Simulation summary

formula, symmetry, case, functional, remark, result, measured
ZnCaP, "C2/m, No. 12", "ε_[010] = +2%, uniaxial", HSE12s, without LO-TO splitting, highest optical phonon frequency at Γ 286 1/cm, -
AlCu2Nb, "P6_3/mmc, No. 194", -, HSE, doubtful: it includes the strain energy of another functional's geometry, formation energy from the elements -0.07 eV per atom, -
La2Ga2Te3Se, Pm, -, GGA-PBEsol, -, bulk modulus 58 GPa, -
Ca6MgCd3Ga2, I4mm, -, r²SCAN, -, formation energy from the elements -0.36 eV per atom, -
Cd2B, "P-3m1, No. 164", at the lattice parameters of Mg2B, GGA-PBEsol, -, mean NN distance 2.488 Å; average distance from the Cd site to its first coordination shell 2.933 Å, -
CaF2-type CoSi2, -, -, GGA-PBEsol, -, volume per atom 12.5 Å³/atom, volume 12.87 Å³/atom (diffraction)
RbLiZnSe2, I-4m2, -, GGA-PBEsol, -, min. optical phonon freq. at Γ (imag. as negative) 63.03 1/cm; direction-averaged optical dielectric constant 5.271; Tr(κL)/3 at 300 K 2.035 W/mK; lattice contribution to the thermal conductivity normal to the c axis at 300 K 2.552 W/mK; lattice thermal conductivity parallel to c (300 K) 1.001 W/mK; average lattice thermal conductivity of the isotopically pure crystal at 300 K 2.084 W/mK, -
BiOsBa2O6, "R-3, No. 148", "ε_[1-100] = -1.5%, uniaxial", DFT-LDA, not the ground state, maximum spin magnetic moment on a single atom 1.782 Bohr magnetons, -
Ag2BaTe2, "P-3m1, No. 164", -, HSE, -, calculated minimum vertical band gap 1.764 eV; hole effective mass (harmonic mean over directions) 0.257 mₑ, -
NiTaSi, "F-43m, No. 216", (001) in-plane biaxial strain of +1%, GGA-PBEsol, without LO-TO splitting, highest optical phonon frequency at Γ 315 1/cm, -
MgCaRb2As2, "P-4m2, No. 115", -, N12, -, single-crystal elastic constant C33 30.24 GPa; single-crystal elastic constant C44 10.71 GPa; polycrystalline Poisson's ratio ν (Hill average) 0.233; polycrystalline longitudinal elastic wave velocity vl 3.484 km/s; polycrystalline shear wave velocity 2.057 km/s; θD from elastic constants 216.1 K, -
RbKCs2S2, "P-4m2, No. 115", -, r²SCAN, -, formation energy from the elements -1.22 eV per atom, -
Rb3HCl2, "P-3m1, No. 164", -, HSE, -, calculated bandgap 4.29 eV, -
OsSb4, "C222_1, No. 20", -, GGA-PBEsol, -, polycrystalline shear wave velocity 2.425 km/s; θD from elastic constants 273.8 K, -
Cd6ZnTe7, R3m, -, GGA-PBEsol, -, single-crystal elastic constant C13 28.64 GPa; single-crystal elastic constant C33 71.72 GPa; single-crystal elastic constant C44 13.03 GPa; polycrystalline Poisson's ratio ν (Hill average) 0.342; polycrystalline longitudinal elastic wave velocity vl 3.264 km/s; polycrystalline shear wave velocity 1.600 km/s, -
RuFe2Mn, "I4/mmm, No. 139", -, DFT-LDA, -, density of states within about 0.2 eV of the Fermi energy 1.502 states/eV per atom; mean Fermi speed 3.432 10⁵ m/s, -
B2 VRu, Pm-3m, +4.5% uniaxial strain along [111], HSE, -, volume per atom 13.3 Å³/atom, unstrained VRu (Pm-3m): volume 13.37 Å³/atom (diffraction)
Al4ZnCdO8, "R3m, No. 160", -, r²SCAN, -, formation energy from the elements -2.68 eV per atom, -
GaIn4N5, "R3m, No. 160", -, GGA-PBEsol, -, single-crystal elastic constant C44 48.59 GPa; polycrystalline Poisson's ratio ν (Hill average) 0.323; Vickers hardness HV from an empirical formula 8.592 GPa; polycrystalline longitudinal elastic wave velocity vl 5.664 km/s; polycrystalline shear wave velocity 2.897 km/s; θD from elastic constants 394.7 K, -
Al3NP2, "P3m1, No. 156", (0001) in-plane biaxial strain of -3%, B3PW91, -, calculated bandgap 1.09 eV, -
chalcopyrite MgSiAs2, "I-42d, No. 122", -, DD-r2SCANH, -, calculated minimum vertical band gap 1.953 eV, optical gap 1.83 eV (at an unstated temperature)
NbHf2CN2, "Imm2, No. 44", -, GGA-PBEsol, -, "density of states within about 0.2 eV of the Fermi energy 0.316 states/eV per atom; Voigt–Reuss–Hill shear modulus 180.2 GPa; isotropic Young's modulus in the Voigt–Reuss–Hill (VRH) scheme 445.4 GPa; Drude ħω_p (rms average over x, y and z) 6.702 eV; ρ × λ (directional average) 8.877 10⁻¹⁶ Ω m²; polycrystalline Poisson's ratio ν (Hill average) 0.236", -
AgAlTe2, P-4m2, -, mBEEF, -, calculated bandgap 1.10 eV, "AgAlTe2 (chalcopyrite, I-42d): band gap 2.35 eV"
Al4Fe3MnY2C2, "Fmmm, No. 69", -, GGA-PBEsol, -, D_calc 5.480 g/cm^3; mean NN distance 2.213 Å; a-axis length 7.673 Å; length of lattice vector b 7.691 Å; lattice parameter c 10.93 Å; mean nearest-neighbour (NN) distance of manganese for a coordination number of 2 1.913 Å, -